{"formula": "BiZnPTe", "sg": "R-3m, #166", "xc": "DFT-LDA", "calculated smallest direct gap [eV]": 0.510}
{"formula": "KOH", "sg": "R3m, #160", "xc": "GW (G0W0@PBE)", "calculated smallest direct gap [eV]": 6.349}
{"formula": "Na2LiCa6N3Se3", "sg": "C2/m, #12", "case": "-1.5% equibiaxial strain in (100)", "xc": "HSE", "calculated smallest direct gap [eV]": 1.693}
{"formula": "3R-Lu2CCl2", "case": "+2% [1-100] uniaxial strain, lateral dimensions fixed", "xc": "HSE06+D3(BJ)", "calculated smallest direct gap [eV]": 1.868}
{"formula": "Ba2BiTaO6", "sg": "Pmm2, #25", "case": "-1% axial strain in the [010] direction", "expt.": "Ba2BiTaO6 (R-3): band gap = 3.2 eV (film, 40 nm, optical absorption)", "xc": "vdW-DF-C09", "calculated smallest direct gap [eV]": 2.224}
{"formula": "Ba2ZrO2Se2", "sg": "I4/mmm, #139", "xc": "DD-RSH-CAM+SOC", "calculated smallest direct gap [eV]": 2.875}
{"formula": "C10H6Se2", "sg": "P-1, #2", "case": "keeping the C10H6S2 lattice", "xc": "DD-r2SCANH", "calculated smallest direct gap [eV]": 3.894}
{"formula": "LuGaO3", "sg": "Imma", "xc": "DFT-LDA", "calculated smallest direct gap [eV]": 3.549}
{"formula": "Ni2In-type SrH2", "xc": "SCAN", "calculated smallest direct gap [eV]": 3.461}
{"formula": "Rb2CdZnF6", "sg": "Fm-3m", "xc": "HSE", "calculated smallest direct gap [eV]": 5.563}
{"formula": "Mg2PbHg4Te7", "sg": "R3m, #160", "xc": "AM05", "calculated smallest direct gap [eV]": 0.314}
{"formula": "rhombohedral S", "sg": "R-3, #148", "xc": "MGGAC", "calculated smallest direct gap [eV]": 3.170}
{"formula": "Cs2SiF6", "sg": "Fm-3m, #225", "case": "keeping the Cs2GeF6 lattice", "xc": "HSE", "calculated smallest direct gap [eV]": 9.170}
{"formula": "C7H4I2Se", "sg": "P21/m", "xc": "DD-RSH-CAM", "calculated smallest direct gap [eV]": 2.146}
{"formula": "Hg3Bi2S2Cl8", "sg": "C2/m", "expt.": "band gap = 3.26 eV (optical measurement)", "xc": "PBE0@PBE", "calculated smallest direct gap [eV]": 4.833}
{"formula": "Mg2SnSiN4", "sg": "I-4", "case": "-3% biaxial strain in the (001) plane", "xc": "HSE", "calculated smallest direct gap [eV]": 3.802}